L12 Pd₃Fe(111) slab, film 8.8 angstroms in thickness by revPBE → average DOS within approximately ±0.2 eV of the Fermi level 0.775 states/eV per atom, spin polarisation in the vicinity of the Fermi level -50.31 %, largest local magnetic moment (spin contribution) 3.416 μB
rock-salt InP (Fm-3m) by PBEsol → lattice parameter a 5.448 Å
cubic KF (potassium fluoride) (#225) by r²SCAN → mean atomic volume 18.8 Å3/atom; vs measured: volume 19.11 Å³/atom (diffraction)
orthorhombic HfTiO₄ (hafnium titanate) (#31), Sc at the Ti position, 1/4 substitution by PBEsol → energy of substitution 2.08 eV
rhombohedral AgInTe₂ (silver indium telluride) (#166), Zn at the In position, 1/7 substitution by PBEsol → energy of substitution 0.50 eV
stranskiite (CuZn₂As₂O₈), (001) face, film 6.3 angstroms in thickness by r²SCAN → E_surf 0.35 J/m^2
L12 Fe₃Ni by PBE → magnetic moment 1.50 μB per atom
tetragonal tungsten disilicide(001) slab (#139), film 7.8 angstroms in thickness by PBEsol → average nearest-neighbour interatomic distance 2.551 Å, distance between the top and bottom atomic planes of the slab 6.367 Å, minimum interatomic distance 2.550 Å
cubic SnSi₃C₄ (#215) by PET-OMat-S (machine-learned potential) → mean atomic volume 11.8 Å3/atom
monoclinic SnGeTe₂ (#8) by PBEsol → lattice parameter a 7.499 Å, unit-cell parameter b 4.293 Å, cell parameter along the c axis 7.469 Å, crystal density 6.536 g cm⁻³, average nearest-neighbour interatomic distance 2.919 Å, β (conventional cell) 109.3 deg
trigonal Ti₂NbCN₂(101̄0) slab (#164), film 7.9 angstroms in thickness by optB88-vdW (remark: doubtful: it includes the strain energy of another functional's geometry) → E_surf 2.89 J/m^2
triclinic AlIn₃P₂O₁₀ (#1) by r²SCAN → mean interatomic distance between aluminum and its 5 nearest neighbouring atoms 2.046 Å
trigonal In₂GaTe₃ (#164), Si at the Ga position, 1/4 substitution by PBE → energy of substitution 0.93 eV
ScRuP (P-62m) by PBE → lattice parameter a 6.556 Å, cell parameter along the c axis 3.630 Å
trigonal In₃GaTeSe₃ (#156), Al at the Ga position, 1/4 substitution by PBE0@PBE → calculated largest Eg near the Fermi energy 1.180 eV, calculated electronic gap between occupied and empty levels 1.180 eV
trigonal MgCdHgTe₃ (#156) by PBEsol → lattice parameter a 4.583 Å, cell parameter along the c axis 22.45 Å
ScInAl2O6 (R3) by WC → formation enthalpy -2.81 eV per atom
monoclinic W₃TeS₅ (#8) by rev-vdW-DF2 → crystal density 7.977 g cm⁻³, average nearest-neighbour interatomic distance 2.450 Å, lattice parameter a 5.582 Å, unit-cell parameter b 9.664 Å, cell parameter along the c axis 6.726 Å, β (conventional cell) 105.6 deg
rhombohedral Zn₃Ga₂O₆ (#160), N at the O position (site 5 of 6), with 5.56% nitrogen by PBE+D3 → total spin magnetic moment of the cell 1 μB, largest local magnetic moment (spin contribution) 0.516 μB
orthorhombic FePI (#31), Se at the P position, 1/8 substitution by PBEsol → lattice parameter a 3.548 Å, unit-cell parameter b 5.110 Å, cell parameter along the c axis 5.861 Å, ⟨dNN⟩ (dopant site, 3-fold coordination) 2.333 Å, ΔV_atom/V_atom 1.997 %
trigonal Bi₂Sb₄Te₅Se (#156) by SevenNet-l3i5 (machine-learned potential) (remark: doubtful: it includes the strain energy of another functional's geometry) → energy relative to the composition-weighted average of Bi₆Te₅Se and Sb₆Te₅Se in their P3m1 forms 2.130 meV/atom
orthorhombic SnSiO₄ (#65), neutral missing Sn atom, in-plane biaxial strain of +1.5%, (001)-oriented ({001} in the tetragonal setting), supercell size 24 atoms, elemental reference states by LDA (remark: doubtful: it includes the strain energy of another functional's geometry) → energy of formation 9.42 eV
MgSnO3 (R32) by PBEsol → lattice parameter a 5.256 Å, cell parameter along the c axis 14.19 Å, crystal density 5.607 g cm⁻³, average nearest-neighbour interatomic distance 2.046 Å, mean interatomic distance between magnesium and its 6 nearest neighbouring atoms 2.119 Å
ScSbSe2Te (R3m) by PET-OMat-S+D3(BJ) (machine-learned potential) → formation enthalpy -0.84 eV per atom
rhombohedral Sc₃InN₄(112̄0) slab (#166), film 6.4 angstroms in thickness by r²SCAN → calculated Eg (direct) 1.329 eV
cubic RuCoNiAl (#216) by PBE → average DOS within approximately ±0.2 eV of the Fermi level 0.954 states/eV per atom, Fermi velocity averaged over the Fermi surface 1.974 10⁵ m/s, spin polarisation in the vicinity of the Fermi level 21.00 %, largest local magnetic moment (spin contribution) 1.027 μB
bcc iron (#229) by LDA → average DOS within approximately ±0.2 eV of the Fermi level 0.956 states/eV per atom, Fermi velocity averaged over the Fermi surface 4.099 10⁵ m/s, spin polarisation in the vicinity of the Fermi level 44.99 %, largest local magnetic moment (spin contribution) 2.153 μB; vs measured: ordered moment 2.22 μB (bcc, for Fe, polarised neutron diffraction)
monoclinic BiInSe₃ (#11), two-dimensional structure, 1L nanosheet by PET-OMat-S+D3(BJ) (machine-learned potential) → formation enthalpy -0.38 eV per atom
tetragonal Li₂SrGeS₄ (#121) by PET-OMAD-S (machine-learned potential) → G_VRH 21.52 GPa, VRH Young's modulus 55.24 GPa, C11 84.23 GPa, C12 28.44 GPa, C13 29.04 GPa, C33 51.70 GPa
white tin (tin) by LDA → average DOS within approximately ±0.2 eV of the Fermi level 0.445 states/eV per atom, Fermi velocity averaged over the Fermi surface 13.27 10⁵ m/s
hexagonal HfSe(112̄0) slab (#187), film 8.7 angstroms in thickness by LDA → average DOS within approximately ±0.2 eV of the Fermi level 0.657 states/eV per atom
Co2NiCu2 (Immm) by MACE-MPA-0 (machine-learned potential) (remark: without LO-TO splitting) → top zone-centre optical mode 235 cm⁻¹